Computed values

compound & space group & system & theory & result & expt. \\
\hline
PbF2 & Fm-3m & - & DFT-LDA & calculated smallest direct gap 4.426 eV & band gap 5.0 eV (cubic) \\
B20 nickel monosilicide & - & (001) surface, 4.5 Å thick film & DFT (PBEsol) & density of states within about 0.2 eV of the Fermi level 0.341 states/eV per atom & - \\
WS2 & P63/mmc & sheet, 3 layers & rev-vdW-DF2 & electron affinity 4.2 eV & WS2 (R3m): electron affinity 3.62 eV (film, 1 layer, inverse photoemission with UPS) \\
ordered Hg0.5Zn0.5O & P3m1 & (11-20) surface, 10.0 Å thick film & DFT (PBEsol) & surface energy 0.4 J/m2 & - \\